DFT results

C8H8ClNO6 (P-1, No. 2) was studied in HSE06+D3, where its longest center-to-vertex distance in the H coordination polyhedron equals 1.086 Å.

TiIr2Ga (I4/mmm, No. 139) was studied in PBEsol, where its density of electronic states g(E) within roughly 0.2 eV on either side of the Fermi level equals 0.254 states/eV per atom, its ⟨vF⟩ equals 7.358 10⁵ m/s, its G_VRH equals 113.4 GPa, its VRH-averaged elastic modulus E equals 296.2 GPa, its elastic constant C11 equals 366.4 GPa and its elastic constant C12 equals 205.1 GPa.

Within r2SCAN+D3(BJ), C2H6Cl5TaTe (Cmc21) (at 1 GPa) is found to have a unit cell dimension a of 7.936 Å, a b of 11.73 Å, a length of lattice vector c of 10.51 Å, a density ρ of 3.501 g cm⁻³, an average nearest-neighbor distance of 1.649 Å and a shortest center-to-vertex distance in the H coordination polyhedron of 1.085 Å. As measured, C2H6Cl5TaTe (Cmc21) has a = 8.023 Å (single crystal, 100 K, single-crystal X-ray diffraction, on the paper's own axes).

CH4N2Se (Pnma, No. 62) (constrained to the CH4N2S lattice) was studied in HSE06+D3, where its theoretical E_gap equals 4.0 eV.

wurtzite indium antimonide was studied in OFR2, where its ΔE (vs. C2/m phase) equals -278.7 meV per atom.

Within PBEsol+D3, SrCu2S2 (I4/mmm, No. 139) is found to have a conduction-band effective mass of 0.26 m0.

Ag2SiTe3 (Imm2) (-0.75% uniaxial strain along [100]) was studied in r2SCAN, where its cell volume per atom equals 30 A^3/atom.

CdGa4Se7 (C2/c, No. 15) was studied in PBEsol+D3 (remark: doubtful: the gap is so narrow that the bands may be crossed or inverted), where its theoretical Eg (direct) equals 0.031 eV.